According to r2SCAN, the (010) facet of MnP-type chromium monophosphide (thickness t = 4.5 Å) (remark: doubtful) has a work function of 4.70 eV.
According to MACE-MPA-0 (machine-learned potential), an Al_Si center in β-silicon nitride (P6₃/m) (1 in every 12 substituted) has a substitution energy of 0.88 eV.
At the PW91 level, Ge₅Si₇ (P3m1) shows a calculated widest gap near the Fermi level of 0.406 eV and a calculated gap between filled and empty levels of 0.406 eV.
In experiments on NiWO4 (P2/c), the optical gap is 3.0 eV (from a Tauc plot that assumes an indirect gap, at room temperature, by optical absorption, on a platelet of compacted powder). According to LDA, the (001) facet of wolframite nickel(II) tungstate (thickness t = 9.7 Å) has a calculated band gap of 0.00 eV.
In the lab, BiSeI (Pnma) shows an electron affinity of 4.1 eV (film, UPS ionisation energy minus the measured optical gap). According to PBEsol, the (010) facet of bismuth selenoiodide (Pnma) (thickness t = 6.3 Å) has an electron affinity of 4.10 eV.
At the PBE level, CdZrNi2In (Cmmm) (remark: doubtful: it includes the strain energy of another functional's geometry) shows a formation energy of -0.20 eV/atom.
At the LDA level, the (010) surface of Ge5SSe2Te2 (Cm) (6.0 Å film) (remark: doubtful: the cell's symmetry or starting geometry may have kept it from a lower structure) shows a calculated band gap of 0.60 eV.
At the PBEsol level, the (110) surface of Ti2CuAl (Pmmm) (6.9 Å film) shows a surface energy of 1.92 J/m2.
According to TPSS, lithium tetraselenophosphate (I4̄2m) has a calculated smallest direct gap of 2.039 eV.
According to PBE0@PBE, the (010) facet of sinoite (disilicon dinitride oxide) (thickness t = 5.5 Å) has an ionization energy of 7.70 eV.
According to PBE, Ge₂BiSbTe₅ (Cm) has a formation energy of -0.09 eV/atom.
According to r2SCAN, NbVO5 (Cm) has a formation energy of -2.65 eV/atom.
According to PBEsol, the (110) facet of HfWFe₂ (P4/mmm) (thickness t = 6.4 Å) has a mean distance to the nearest neighbour of 2.503 Å, a distance between the film's outermost nuclei of 4.641 Å and a shortest distance between two atoms of 2.390 Å.
According to PBE, lithium bismuthate (R3̄) (remark: doubtful) has a static dielectric constant of 15.1.
At the PET-OMat-S+D3(BJ) (machine-learned potential) level, Zr2Sn3S5Se5 (P3m1) shows a formation energy of -0.88 eV/atom.
At the PBE level, a neutral V_Al center in BaLaAlO₄ (I4mm) (vs. pure elements, 35 atoms/cell) (remark: doubtful: it includes the strain energy of another functional's geometry) shows a formation energy of 10.49 eV.
At the LDA (VWN) level, ordered Ba₀.₅Sr₀.₅F₂ (R3̄m) (remark: doubtful) shows a hole mass (harmonic mean over directions) of 3.995 m_e.
At the PBE level, the (11-20) surface of MgZnSSe (P3m1) (4.0 Å film) shows an ionization energy of 6.37 eV.
According to PET-OMAD-S (machine-learned potential), a neutral As_In center (site 2 of 2) in ordered In₀.₅Ga₀.₅As₀.₂₅Sb₀.₇₅ (R3m) (vs. pure elements, 32 atoms/cell) has a formation energy of 0.88 eV.
At the MACE-MPA-0 (machine-learned potential) level, RhCo (P63/mmc) shows an elastic constant C44 of 92.78 GPa, a Poisson's ratio (Hill average) of 0.281, a longitudinal speed of sound in a polycrystal of 6.011 km/s, a transverse speed of sound in a polycrystal of 3.317 km/s and an elastic Debye temperature of 468.9 K.
According to PBE, the (100) facet of lithium iron arsenide (P4/nmm) (thickness t = 7.6 Å) has a mean distance to the nearest neighbour of 2.411 Å, a distance between the film's outermost nuclei of 5.878 Å and a shortest distance between two atoms of 2.311 Å.
According to PBEsol, a Fe_Hf center in BaHfO₂S (P4mm) (1 in every 8 substituted) has a lattice constant a of 3.975 Å, a lattice constant c of 5.997 Å, a mean distance from the doped site to its 4 nearest neighbours of 1.922 Å and a change in volume per atom of -1.370 %.
According to rSCAN, a neutral V_In center (site 3 of 4) in In₂GaN₃ (P3m1) (36-atom supercell) (remark: doubtful) has a net spin moment of the cell of 3 μB.
According to PBE, the (100) facet of Ga₂InPAs₂ (I4̄m2) (thickness t = 8.1 Å) has an electron affinity of 4.00 eV.